At the GGA-PBEsol level, InHF2 (P4/mmm) (+3% biaxial strain in the (001) plane) (remark: without LO-TO splitting) shows a highest optical phonon frequency at Γ of 1822 cm^-1. At the revPBE level, CuS2 (Pnnm) (+1% uniaxial strain along [100]) shows an average volume per atom of 17.3 Å3/atom. As measured, unstrained CuS2 (P21) has a volume of 15.46 Å³/atom (293 K, diffraction). At the LDA level, GeInSbSe4 (I-4m2) (remark: doubtful: it includes the strain energy of another functional's geometry) shows a ΔEf of -0.21 eV per atom. At the WC level, Hf2GeSiO8 (I-4) (remark: without LO-TO splitting) shows a highest optical phonon frequency at Γ of 838 cm^-1. According to GGA-PBE, the In-Pb compound In3Pb (Cmmm) has a N(E) within ~0.2 eV of EF of 0.424 states/eV per atom and a Fermi velocity averaged over the Fermi surface of 11.12 10⁵ m/s. According to SevenNet-0 (machine-learned potential), the Fe-Pt-Ni compound Fe4PtNi3 (C2/m) has a min. optical phonon freq. at Γ (imag. as negative) of 79.66 cm^-1. According to GGA-PBE, rock salt PbTe (-0.5% biaxial strain in the (001) plane) has an average volume per atom of 35.0 Å3/atom. Experiment gives unstrained PbTe (Fm-3m) a volume of 33.61 Å³/atom (298 K, diffraction). At the RPBE level, tantalum phosphide (TaP) (P-6m2) shows an average volume per atom of 16.1 Å3/atom. According to r²SCAN+D3(BJ), AlB5As6 (Amm2) (remark: doubtful: it includes the strain energy of another functional's geometry) has a ΔEf of 0.39 eV per atom. At the HSE06@PBE level, alpha-Ga2O3 (R-3c) shows a calculated minimum direct band gap of 4.602 eV. In the lab, Ga2O3 (R-3c) shows a smallest direct gap of 5.32 eV (corundum). At the PW91 level, Nb2CN (P4/mmm) (remark: doubtful) shows a N(E) within ~0.4 eV of EF of 0.479 states/eV per atom. At the GGA-PBE level, the Mg-Pd compound MgPd (Pm-3m) (on the lattice of MgAu) shows a N(E) within ~0.2 eV of EF of 0.484 states/eV per atom and a Fermi velocity averaged over the Fermi surface of 7.932 10⁵ m/s. According to LDA, a sheet of HfSnS2Se2 has a WF of 6.22 eV. According to PET-OMat-S (machine-learned potential), LiCa2LaTi4O12 (I4/mmm) has an average volume per atom of 11.8 Å3/atom. At the GGA-PBE level, Ga3Al2PAs4 (R3m) shows an a-axis lattice constant of 4.026 angstrom, a lattice parameter c of 49.30 angstrom, a calculated density of 4.274 g/cm³, an average nearest-neighbor distance of 2.451 angstrom, a shortest bond length from P to its first coordination sphere of 2.386 angstrom and a maximum distance from P to its first-shell neighbors of 2.441 angstrom. At the RPBE level, PdAu2In3 (R3m) (remark: doubtful: it includes the strain energy of another functional's geometry) shows a ΔEf of -0.11 eV per atom. According to GGA-PBE, ferroelectric orthorhombic HfO2 (remark: doubtful) has an average nearest-neighbor distance of 2.082 angstrom, an a-axis lattice constant of 5.287 angstrom, a b of 5.074 angstrom, a lattice parameter c of 5.102 angstrom and an average of the 7 shortest interatomic distances from the Hf site of 2.166 angstrom. At the GGA-PBE level, TaNbSe5 (Pmn21) (remark: doubtful) shows an effective mass of electrons of 0.76 mₑ. At the PET-MAD-S 1.6 (machine-learned potential) level, barium antimonide (BaSb2) (P6/mmm) shows a min. optical phonon freq. at Γ (imag. as negative) of -32.36 cm^-1. According to GGA-PBE, SnSi4CGe4 (R3m) has an average volume per atom of 21.0 Å3/atom. At the GGA-PBE level, CPb3 (Pm) (-1.2% uniaxial strain along [100]) shows a N(E) within ~0.4 eV of EF of 0.373 states/eV per atom. According to PET-MAD-S 1.6 (machine-learned potential), HgTe (P3221) (+1.5% biaxial strain in the (0001) plane) has a min. optical phonon freq. at Γ (imag. as negative) of 24.33 cm^-1. At the rSCAN level, a nanosheet of H3OBr shows an IP of 7.88 eV. At the WC level, potassium beryllium antimonide (KBeSb) (P63mc) (remark: doubtful: it includes the strain energy of another functional's geometry) shows a ΔEf of -0.14 eV per atom. At the GGA-PBE level, rock salt MgO (-0.8% biaxial strain in the (001) plane) shows an average volume per atom of 9.5 Å3/atom. Experiment gives unstrained MgO (Fm-3m) a volume of 9.34 Å³/atom (diffraction). At the GGA-PBEsol level, the W-Mo-Ir-Co compound WMoIr2Co4 (Amm2) shows an a-axis lattice constant of 4.145 angstrom, a b of 5.266 angstrom, a lattice parameter c of 9.054 angstrom, a calculated density of 15.12 g/cm³ and an average nearest-neighbor distance of 2.538 angstrom. According to GGA-PBEsol, InGaAl2O6 (R3) (+1.5% biaxial strain in the (0001) plane, other dimensions held) has an average nearest-neighbor distance of 1.936 angstrom, a shortest bond length from O to its first coordination sphere of 1.888 angstrom and a maximum distance from O to its first-shell neighbors of 2.157 angstrom. At the PBE+D4 level, beta-cristobalite SiO2 (I-42d) (-0.5% biaxial strain in the (001) plane) shows an average volume per atom of 14.2 Å3/atom. In experiments on unstrained SiO2 (P3221), the volume is 12.56 Å³/atom (diffraction). At the GGA-PBE level, Na2CO3 (C2/m) (-1.5% biaxial strain in the (001) plane) shows a maximum distance from O to its first-shell neighbors of 1.300 angstrom and a lattice strain perpendicular to the (001) planes of 1.592 %. According to GGA-PBE, a nanosheet of mercury indium oxide (Hg2In2O5) has an IP of 7.36 eV. At the GGA-PBE level, La2SSe2 (P-6m2) (-1.5% biaxial strain in the (10-10) plane) shows an energy relative to the unstrained structure of 3.370 meV per atom and a mean biaxial stress (tension positive) of -1.022 GPa. At the rVV10 level, ZrSn3Se8 (P-3m1) shows an average volume per atom of 26.8 Å3/atom.